When TaMoPt4Si6 (Pm) (-0.8% uniaxial strain along [001]) is calculated with MACE-MPA-0 (machine-learned potential), the V/N is 15.0 Å³/atom.
When PrTl3 (Pm-3m) is calculated with PET-OMat-S (machine-learned potential) (remark: not the ground state), the V/N is 28.9 Å³/atom. In the lab, it shows a volume of 26.83 Å³/atom (diffraction).
When B1 SrSe (uniaxial strain ε = -1.2% along [001]) is calculated with PBEsol, the V/N is 29.5 Å³/atom. In the lab, unstrained SrSe (Fm-3m) shows a volume of 30.23 Å³/atom (diffraction).
We ran PW91 on B1 PbTe and found that its V/N is 35.1 Å³/atom. In experiments on PbTe (Fm-3m), the volume is 33.73 Å³/atom (diffraction).
We ran LDA on CoRuGeSi (P4mm) and found that its V/N is 12.5 Å³/atom.
When ordered HgSe0.8Te0.2 (I-4m2) (uniaxial strain ε = -2% along [001]) is calculated with LDA, the V/N is 29.2 Å³/atom.
We ran PBEsol on ordered InP0.25As0.25Sb0.5 (P3m1) and found that its V/N is 30.6 Å³/atom.
We ran PBE on Dy3Fe20As6 (Fm-3m) and found that its V/N is 14.1 Å³/atom.
We ran r²SCAN+D3(BJ) on Pt4S3Se5 (P3m1) (P3m1 order with 12% unlike pairs) and found that its V/N is 20.2 Å³/atom.
When W2Mo2S7Se (Pm) (-1.6% biaxial strain in the (001) plane) is calculated with r²SCAN+D3(BJ), the V/N is 17.8 Å³/atom.
When ordered Zn3Ga0.5Al1.5O6 (Cm) (+1% equibiaxial strain in (001)) is calculated with r2SCAN, the V/N is 10.8 Å³/atom.
We ran PBEsol on alpha-CuAlCl4 and found that its V/N is 24.0 Å³/atom. Experimentally, CuAlCl4 (Pna21) has a volume of 25.06 Å³/atom (293 K, diffraction).
We ran PBEsol on SrAlGe (P-6m2) and found that its V/N is 24.7 Å³/atom.
We ran MACE-MPA-0 (machine-learned potential) on ordered Si0.75Ge0.25O2 (Pmm2) and found that its V/N is 8.5 Å³/atom.
When Zr3HfSe8 (R-3m) is calculated with PBEsol, the V/N is 21.1 Å³/atom.
When Cu3Au-type Pt3Sn is calculated with r2SCAN, the V/N is 16.4 Å³/atom. As measured, it has a volume of 16.00 Å³/atom (diffraction).